First-principles data

| formula | space group | system | measured | theory | remark | result |
|---|---|---|---|---|---|---|
| Sb4S3Te3 | - | Br substituting for Te (site 1 of 3) in a sheet, 1 in 6 | - | DFT-PBEsol | doubtful | work function Φ 4.89 eV |
| PdPtTe2S2 | - | sheet | - | DFT-PBEsol | - | EA 3.91 eV |
| alpha-Ga2O3 | R-3c | (0001) surface, 9.0 Å film | Ga2O3 (C2/m): electron affinity 4 eV | HSE06@PBE | - | EA 3.65 eV |
| orthorhombic Cu3Al | Pmmm, orthorhombic | - | - | DFT-r2SCAN | - | lattice parameter a 2.742 angstrom; unit cell dimension b 3.353 angstrom; cell length c 5.289 angstrom |
| rhombohedral CdZn4Se3Te2 | R3m, rhombohedral | (11-20) face, d_slab = 4.2 Å | - | DFT-PBEsol | - | EA 3.32 eV |
| trigonal CdHgSe2 | P3m1, trigonal | (11-20) face, d_slab = 6.5 Å | - | DFT-PBEsol | - | EA 4.31 eV |
| zinc-blende InSb | F-43m | (110) surface, 11.7 Å film | - | MACE-MPA-0+D3(BJ) (machine-learned potential) | - | surface energy 0.60 J m-2 |
| tetragonal Fe2As | P4/nmm, tetragonal | - | volume 13.10 Å³/atom (diffraction) | PET-OMat-S (machine-learned potential) | - | average volume per atom 13.4 Å³/atom |
| zinc-blende BP | F-43m | - | band gap 2.1 eV (zincblende, 300 K) | PW91 | - | calculated maximum gap around the Fermi energy 1.258 eV; calculated energy separation between the highest filled and lowest empty states 1.258 eV |
| orthorhombic Fe2Co | Fmmm, orthorhombic | (001) face, d_slab = 12.1 Å | - | DFT-PBE | - | average distance from each atom to its closest neighbor 2.431 angstrom; z_max − z_min of the slab's atomic positions 9.957 angstrom; shortest interatomic distance 2.418 angstrom |
| TaNbSe3 | P21/m | - | - | DFT-r2SCAN | doubtful: it includes the strain energy of another functional's geometry | ΔH_f -0.94 eV/atom |
| TiWGe | P-62m | (10-10) surface, 6.1 Å film | - | DFT-PBE | doubtful: it includes the strain energy of another functional's geometry | surface energy 2.12 J m-2 |
| orthorhombic Ga2SbAs | Pmm2, orthorhombic | neutral native Ga interstitial, pure-element reservoirs, 24-atom supercell | - | DFT (LDA) | doubtful | E_f 1.86 eV |
| rhombohedral K2ClI | R-3m, rhombohedral | (11-20) face, d_slab = 6.8 Å | - | DFT (LDA) | - | surface energy 0.28 J m-2 |
| trigonal Na6S5O | P31m, trigonal | neutral S-site vacancy (site 2 of 3), pure-element reservoirs, 36-atom supercell | - | DFT-PBE | doubtful: it includes the strain energy of another functional's geometry | E_f 0.27 eV |
| rhombohedral In4GaAs5 | R3m, rhombohedral | - | - | MACE-MPA-0+D3(BJ) (machine-learned potential) | - | B_0 58 GPa |
| trigonal In2PSb | P3m1, trigonal | - | - | PET-MAD-S 1.6 (machine-learned potential) | - | B_0 52 GPa |
| monoclinic SnPtS2Se2 | Pm, monoclinic | neutral S-site vacancy (next to 1 Pt and 2 Sn), supercell size: 24 atoms | - | r2SCAN+rVV10 | - | mean radial shift ⟨Δr⟩ of the defect's first neighbours (negative if inward) 0.101 angstrom; max. displacement of host atoms 0.669 angstrom |
| rhombohedral PbSnSeTe | R3m, rhombohedral | - | - | DFT-PBE | doubtful: this method may have relaxed the cell to another structure than the given one | cell length c 22.47 angstrom |
| Heusler TiAlRu2 | Fm-3m, cubic | (110) face, d_slab = 4.3 Å | - | DFT-PBE | - | work function Φ 4.60 eV |
| NbP2 | C2/m | (100) surface, 3.9 Å film | - | DFT-HSE06 | doubtful | work function Φ 4.31 eV |
| tetragonal Mg4ZnO5 | I4/m, tetragonal | (110) face, d_slab = 4.7 Å | - | DFT-PBEsol | - | average distance from each atom to its closest neighbor 1.999 angstrom; z_max − z_min of the slab's atomic positions 3.827 angstrom; shortest interatomic distance 1.951 angstrom |
| monoclinic Ge3Si3N8 | Cc, monoclinic | neutral Si-on-Ge antisite defect (site 2 of 3), supercell size: 28 atoms | - | DFT-PBE | - | mean radial shift ⟨Δr⟩ of the defect's first neighbours (negative if inward) -0.085 angstrom; max. displacement of host atoms 0.100 angstrom |
| orthorhombic Fe2Ni3 | Immm, orthorhombic | (001) face, d_slab = 19.0 Å | - | EAM (force field) | - | surface energy 1.96 J m-2 |
| trigonal Pt4SeS7 | P3m1, trigonal | sheet, 1-layer | - | PBE+D3(BJ) | - | calculated bandgap 1.69 eV |
| Sr3HfTa2O9 | Cmmm | - | - | MACE-MPA-0 (machine-learned potential) | - | average volume per atom 13.7 Å³/atom |
| monoclinic SnGeSi | C2/m, monoclinic | (001) face, 10.6 Å slab, dangling bonds saturated with H | - | DFT-HSE06 | - | EA 3.50 eV |
| B3PAsSb | P3m1 | (11-20) surface, 6.8 Å film | - | PET-MAD-S 1.6 (machine-learned potential) | - | surface energy 1.39 J m-2 |
| Ge2N2O | Cmc21 | (110) surface, 4.9 Å film | - | MACE-MPA-0 (machine-learned potential) | - | surface energy 1.16 J m-2 |
| trigonal CoIr2 | P-3m1, trigonal | (0001) face, d_slab = 6.4 Å | - | RPBE | doubtful: it includes the strain energy of another functional's geometry | surface energy 1.58 J m-2 |
| monoclinic HgZnS2 | P2, monoclinic | I incorporated on the S sublattice (site 2 of 4), 8.33% I-doped | - | DFT-r2SCAN | - | lattice parameter a 7.025 angstrom; unit cell dimension b 3.892 angstrom; cell length c 9.304 angstrom; average nearest-neighbor distance at the 4-coordinate dopant site 2.951 angstrom; relative change in volume per atom 3.760 % |
| Ga2S2Te | I41md | (100) surface, 14.5 Å film | - | DFT-PBE | - | EA 3.51 eV |